N1 Ta1 W1 (P3m1) / DFT (PBE) / density ρ 16.17 g/cm^3 / average nearest-neighbour interatomic distance 2.151 Å / unit-cell parameter a 3.059 Å / lattice constant c 4.801 Å / average nearest-neighbor distance at the 6-coordinate N site 2.159 Å
LaScO3 (P3m1), at 12 GPa / DFT-LDA / calculated E_g (direct) 3.951 eV; vs observed: LaScO3 (Pnma) at ambient pressure: band gap = 6.0 eV (onset of optical conductivity)
Hf5SiN8 (R-3m) / MACE-MPA-0+D3(BJ) (machine-learned potential) / G_H 89.84 GPa / VRH Young's modulus 236.9 GPa / elastic stiffness coefficient c11 366.8 GPa / elastic stiffness coefficient c12 180.4 GPa / elastic stiffness coefficient c13 131.0 GPa / elastic stiffness coefficient c33 344.1 GPa
C1 Si3 (P3m1) / TPSS / near-Fermi-level density of states (DOS, window half-width ≈ 0.2 eV) 0.146 states/eV per atom
Mg2ZnO3 (I4/mmm), -0.75% biaxial strain in the (001) plane / rigid-ion Morse (force field) / V/N 9.3 Å³ per atom
FeCoSi4 (Cmce) / DFT (PBE) / unit-cell parameter a 10.12 Å / b 7.753 Å / lattice constant c 7.799 Å
Co1 Ru1 Si2 (P4/mmm) / BLYP / near-Fermi-level density of states (DOS, window half-width ≈ 0.2 eV) 0.424 states/eV per atom / avg. Fermi velocity v_F 4.210 10⁵ m/s
Ca1 P2 Zn2 (P3̄m1) / PET-OMAD-S+D3(BJ) (machine-learned potential) / V/N 17.7 Å³ per atom; vs observed: volume = 19.31 Å³/atom (diffraction)
orthorhombic perovskite CdSnO₃, +2.25% [010] uniaxial strain, lateral dimensions fixed / HSE06@PBE / calculated bandgap energy 2.30 eV; vs observed: unstrained CdSnO3 (Pnma): band gap = 3.0 eV (powder)
Hf1 K1 La1 O6 Sc1 (F4̄3m) / DFT (PBEsol) / near-Fermi-level density of states (DOS, window half-width ≈ 0.2 eV) 0.619 states/eV per atom
Nb1 O6 Sc1 Sr2 (P4/mmm) / MACE-MPA-0 (machine-learned potential) / elastic stiffness coefficient c44 66.41 GPa
rhombohedral KNbO₃ (R3m) / SCAN / calculated bandgap energy 2.51 eV